First-principles data

compound	symmetry	functional	result	experimental value
In2AlN3	No. 119	MACE-MPA-0 (machine-learned potential)	G_H 60.95 GPa; Young's modulus (Voigt–Reuss–Hill average) 159.2 GPa; second-order elastic constant C11 233.1 GPa; second-order elastic constant C12 53.81 GPa; second-order elastic constant C13 115.9 GPa; second-order elastic constant C33 196.8 GPa	-
NaYO2	No. 166	DFT-PBEsol	V/N 13.6 Å^3/atom	NaYO2 (C2/c): volume 13.62 Å³/atom (diffraction)